Computed values

Q: What does DFT (PBEsol) give for GeSiN₂O in P2₁?
A: The cell volume per atom is 13.0 Å3/atom.

Task: estimate the WC result for Zn_Y (site 2 of 2) in ScInY₂O₆ in R3 (x_Zn = 25%) (remark: doubtful: a missing or small moment may come from starting with too little spin, or none).
Answer: net spin magnetization integrated over the cell 0.000 μ_B and maximum local spin moment 0.000 μ_B

Task: estimate the RPBE result for anatase hafnium dioxide (remark: doubtful: it includes the strain energy of another functional's geometry).
Answer: ΔE_f -3.28 eV per atom
In experiments on HfO2 (phase not stated), the formation enthalpy is -3.955 eV/atom (298.15 K, combustion calorimetry).

Task: estimate the DFT (PBEsol) result for Ge_Al (site 2 of 3) in GaAl₃O₆ in R3 (substitution level 1/12).
Answer: computed widest DOS gap near the Fermi level E_F 3.468 eV and computed ε(lowest unoccupied) − ε(highest occupied) 0.000 eV
As measured, GaAl3O6 (alloy, R-3c) has a band gap of 7.88 eV (film, XPS energy-loss onset).

Q: What does DFT (PBEsol) give for Sr₂HfSnO₆ in I4/m?
A: The cell volume per atom is 13.3 Å3/atom.

Q: What does r2SCAN meta-GGA give for the CoAl₂ (001) surface in I4/mmm (4.1 Å thick)?
A: The surface energy σ is 1.69 J/m².

Q: What does DFT (PBE) give for the (11-20) surface of CuPt-ordered InGaSb2 in R3m (4.5 Å film)?
A: The ionization energy is 4.83 eV.

Q: What does PET-OMAD-S (machine-learned potential) give for Cdᵢ⁰ in Cd₂HgTe₃ in I4̄m2 (pure-element reservoirs, 30-atom supercell)?
A: The formation energy E_f is 0.76 eV.

Task: estimate the DFT (PBEsol) result for CdZnAl₃GaO₈ in R3m.
Answer: crystal density 5.277 g/cc, average nearest-neighbor distance ⟨d_NN⟩ 1.945 Å, length of lattice vector a 5.847 Å, cell length c 14.56 Å, mean Ga–neighbor distance (6 nearest neighbors) 2.001 Å and mean Al–neighbor distance (6 nearest neighbors) 1.935 Å

Q: What does r2SCAN meta-GGA give for Vac_Mo⁰ (site 2 of 2) in MoSiC₂ in P3m1 (calculated in a cell of 32 atoms)?
A: The average outward displacement of the defect's nearest neighbors is 0.027 Å and the maximum change in position of a host atom is 0.138 Å.

Task: estimate the r2SCAN meta-GGA result for the (101) surface of bismuth oxytelluride (Bi₂O₂Te) in I4/mmm (11.4 Å thick).
Answer: ionization energy 4.13 eV

Q: What does HSE06 hybrid DFT give for Sn_In (site 2 of 2) in zinc indium selenide (ZnIn₂Se₄) in I4̄ ((001)-oriented, in-plane biaxial strain of -1%, 1 of 10 sites doped)?
A: The computed widest DOS gap near the Fermi level E_F is 1.129 eV, the computed ε(lowest unoccupied) − ε(highest occupied) is 0.096 eV and the maximum local spin moment is 0.120 μ_B.
As measured, undoped ZnIn2Se4 (defect chalcopyrite, I-4) has a band gap of 1.82 eV (photoelectric).